Computed values

[DFT-PBE] hexagonal ordered Mo0.5W0.5S2 (P-6m2, #187): calculated electronic band gap = 0.9 eV [experiment: Mo0.5W0.5S2 (alloy, P63/mmc): band gap = 1.4 eV (photoluminescence at ambient conditions)]
[r2SCAN+rVV10] tetragonal Ni6SiSe2 (I4mm, #107): calculated electronic band gap = 0.0 eV
[PBEsol0] monoclinic Sn2Ge2SSe3 (Pm, #6): calculated electronic band gap = 1.6 eV
[HSE06@PBE] orthorhombic CsYCdSe3 (Cmcm, #63), +2% biaxial strain in (010), no Poisson relaxation: calculated electronic band gap = 2.9 eV [experiment: CsYCdSe3 (Cmcm): optical gap = 2.54 eV (for light along the 11.1 Å axis, at an unstated temperature, by optical absorption, on a single crystal)]
[DFT-HSE06] monoclinic Sc2AlY3N6 (P2/m, #10): calculated electronic band gap = 1.2 eV
[DFT-PBEsol] orthorhombic TiTaSi2 (Pmm2, #25): calculated electronic band gap = 0.0 eV
[rSCAN] rhombohedral ordered CoGe0.25Si0.75 (R3, #146), sheared by +1.2% between the [0001] and [11-20] axes: calculated electronic band gap = 0.0 eV
[LDA (VWN)] orthorhombic HfO2 (hafnium oxide) (Pca2_1, #29): calculated electronic band gap = 4.3 eV [experiment: HfO2 (phase not stated): band gap = 5.6 eV (approximate, gate dielectric)]
[DFT (LDA)] tetragonal FeSe (iron selenide) (P4/nmm, #129), lattice parameters set to FeS values: calculated electronic band gap = 0.0 eV
[DFT-HSE06] SiSn (P63mc): calculated electronic band gap = 0.8 eV
[revPBE] Ta5MoC3N3 (P3m1), -1% uniaxial strain along [11-20]: calculated electronic band gap = 0.0 eV
[SCAN] hexagonal AlBNAs (P-6m2, #187), biaxial ε∥ = +1%, (0001) plane: calculated electronic band gap = 0.7 eV